Simulation summary

Task: estimate the GFN1-xTB (tight binding) result for tetragonal PbSe2 (lead diselenide) (space group I4/mcm) (P = 1.5 GPa) (remark: without LO-TO splitting).
Answer: ω_max(Γ) 305 cm-1

Task: estimate the r2SCAN result for SnFCl (space group P4/nmm).
Answer: atomic volume 19.7 Å³/atom
In experiments on SnFCl (Pnma), the volume is 22.59 Å³/atom (diffraction).